Simulation summary

Zr2CrWTa4C8 (space group P-1, no. 2), ε_biax = +3% in the (001) plane by DFT-HSE06 → theoretical band gap 0.00 eV
GdAgS2 (space group I4_1md, no. 109) by HSEsol → theoretical band gap 1.79 eV
EuPd2Si2 (space group P4/nmm, no. 129) by DFT-r2SCAN → theoretical band gap 0.00 eV
MnNi5Ga4 (space group P4/mmm, no. 123), pressure: 5 GPa by SOGGA → theoretical band gap 0.00 eV
Sr2CuP2O8 (space group C2/m, no. 12) by PBEsol0 → theoretical band gap 4.28 eV
Ga7N2P2As3 (space group Cm) by DFT-HSE06 → theoretical band gap 1.04 eV
Ga5Al2P3Sb4 (space group R3m, no. 160), +3% equibiaxial strain in (0001), other strain components zero by DFT-HSE06 → theoretical band gap 0.00 eV
CdZrSi2O7 (space group C2), -4.5% uniaxial strain along [100] by ωB97X → theoretical band gap 10.63 eV
MgTi3Ru4 (space group R-3m), on the lattice of MgTi3Fe4 by vdW-DF-C09 → theoretical band gap 0.00 eV
ordered IrAl0.5In0.5 (space group P-3m1, no. 164) by DFT (LDA) → theoretical band gap 0.00 eV
Ti3NbB4 (space group R-3m) by PBEsol+DMFT → theoretical band gap 0.00 eV
ordered ZnS0.25Se0.75 (space group Pmm2, no. 25) by DFT-PBEsol → theoretical band gap 1.36 eV
Fe5Ni4Si3 (space group Imm2, no. 44), Imm2 configuration, 50% heteroatomic pairs by DFT-HSE06 → theoretical band gap 0.00 eV
indium β-alumina (InAl11O17), +2% equibiaxial strain in (10-10), other strain components zero by r2SCAN+rVV10 → theoretical band gap 3.96 eV
xenon (space group P6_3/mmc, no. 194), pressure: 3 GPa by HSEsol → theoretical band gap 7.39 eV [experiment: Xe (Fm-3m) at ambient pressure: band gap 9.33 eV (limit of the j=3/2 exciton series)]
ordered Cs0.5K1.5S (space group P-4m2, no. 115) by PBE0 → theoretical band gap 3.58 eV
Hf2NbSe3Te3 (space group P3m1, no. 156) by rSCAN → theoretical band gap 0.00 eV
Li3SO4F (space group P-43m) by LDA+U → theoretical band gap 6.42 eV
SbGaO3 (space group R3m), on the lattice of SbAlO3 by vdW-DF-cx+U+SOC → theoretical band gap 3.13 eV
Co2CuAl3 (space group P4/mmm, no. 123) by DFT-HSE06 → theoretical band gap 0.00 eV
Hf2Ta3Sb4 (space group Cm, no. 8) by WC → theoretical band gap 0.00 eV
Mo2WAl (space group P4/mmm) by optPBE-vdW → theoretical band gap 0.00 eV
ordered MoReS0.5Se3.5 (space group Cm, no. 8), uniaxial strain ∥ [001]: +1.6% by DFT (LDA) → theoretical band gap 0.00 eV
rhombohedral selenium (space group R-3, no. 148) by DD-r2SCANH → theoretical band gap 2.30 eV [experiment: band gap 1.9 eV (rhombohedral (Se6 rings))]